DFT results

Calculations on PbB2Se4 [I422] with DFT-r2SCAN yield a calculated widest gap near the Fermi level of 2.188 eV and a calculated gap between filled and empty levels of 2.188 eV. With DFT-HSE06, we obtain for a neutral In_{V} center in orthorhombic VInO₄ [Pnc2, #30] (24 atoms per supercell) a calculated widest gap near the Fermi level of 2.456 eV, a calculated gap between filled and empty levels of 0.433 eV, a net spin moment of the cell of 2 μB and a largest spin moment on one atom of 0.503 μB. With vdW-DF2, we obtain for an In_{Cd} center (site 2 of 2) in monoclinic Zn₃Cd₂Be₂S₇ [Cm, #8] (on 1 of 6 sublattice sites) (remark: doubtful: the moment doesn't fit the electron count, so bands are partly filled on this k-mesh) a calculated widest gap near the Fermi level of 1.452 eV and a calculated gap between filled and empty levels of 0.000 eV. Calculations on a Cl_{Se} center (site 3 of 7) in triclinic ordered GaTe₀.₁₂₅Se₀.₈₇₅ [P1, #1] (on 1 of 14 sublattice sites) with mTASK yield a calculated widest gap near the Fermi level of 0.647 eV and a calculated gap between filled and empty levels of 0.647 eV. With DFT-PBEsol, we obtain for a S_{Cl} center in orthorhombic SrO₆Cl₂ [Fdd2, #43] (on 1 of 8 sublattice sites) a calculated widest gap near the Fermi level of 3.168 eV and a calculated gap between filled and empty levels of 1.176 eV. Calculations on a neutral O interstitial in ScIn2Ga2N5 [R3m] (30-atom cell) with DD-RSH-CAM yield a calculated widest gap near the Fermi level of 1.989 eV and a calculated gap between filled and empty levels of 1.989 eV. Experimentally, Ga2Te5 (I4/m) has a smallest direct gap of 1.36 eV (film, optical absorption corrected for scattering). With GW (G₀W₀@r2SCAN), we obtain for tetragonal Ga₂Te₅ [I4/m, #87] a calculated widest gap near the Fermi level of 1.733 eV and a calculated gap between filled and empty levels of 1.733 eV. Experiment gives TiO2 (Pbcn) a band gap of 3.18 eV (powder, nanostructure, valence-loss EELS and UV-VIS diffuse reflectance). Calculations on a Sb_{Ti} center in TiO₂-II [Pbcn, #60] (on 1 of 16 sublattice sites) with SOGGA yield a calculated widest gap near the Fermi level of 2.377 eV and a calculated gap between filled and empty levels of 0.000 eV. With DFT-HSE06, we obtain for a neutral S_{Te} center (next to 4 Cd) in monoclinic Zn₂Cd₃S₂Te₃ [Cm, #8] (30 atoms per supercell) a calculated widest gap near the Fermi level of 1.042 eV and a calculated gap between filled and empty levels of 1.042 eV. With DFT-HSE06, we obtain for H substituting for O (4-fold site) in RbCrS2O8 [P-3] (1 in 24) a calculated widest gap near the Fermi level of 3.555 eV, a calculated gap between filled and empty levels of 0.000 eV, a net spin moment of the cell of 10 μB and a largest spin moment on one atom of 3.160 μB. Calculations on a neutral V_{S} center (site 2 of 3) in trigonal SnHf₂S₃Se₃ [P3m1, #156] (63 atoms per supercell) with HSE06+D3(BJ) yield a calculated widest gap near the Fermi level of 0.998 eV and a calculated gap between filled and empty levels of 0.998 eV. Calculations on monoclinic SnGe₅Te₆ [Pm, #6] with DFT (LDA) yield a calculated widest gap near the Fermi level of 0.417 eV and a calculated gap between filled and empty levels of 0.417 eV. With r2SCAN0, we obtain for rhombohedral Zn₆CdSe₃Te₄ [R3m, #160] a calculated widest gap near the Fermi level of 1.950 eV and a calculated gap between filled and empty levels of 1.950 eV. Experimentally, MoCaO4 (I41/a) has a band gap of 3.79 eV (tetragonal scheelite, powder, UV-vis diffuse reflectance). With DFT (LDA), we obtain for scheelite-type MoCaO₄ [I4₁/a, #88] a calculated widest gap near the Fermi level of 3.526 eV and a calculated gap between filled and empty levels of 3.526 eV. Calculations on a neutral Cd_{Hg} center in monoclinic HgCd₂Se₃ [P2₁, #4] (24 atoms per supercell) with r2SCAN+D3(BJ)-ATM yield a calculated widest gap near the Fermi level of 0.602 eV and a calculated gap between filled and empty levels of 0.602 eV. With RS-DDH, we obtain for a neutral V_{Cl} center (site 3 of 3) in monoclinic CrRbCl₃ [C2/c, #15] (40 atoms per supercell) (remark: not the ground state; doubtful) a calculated widest gap near the Fermi level of 1.659 eV.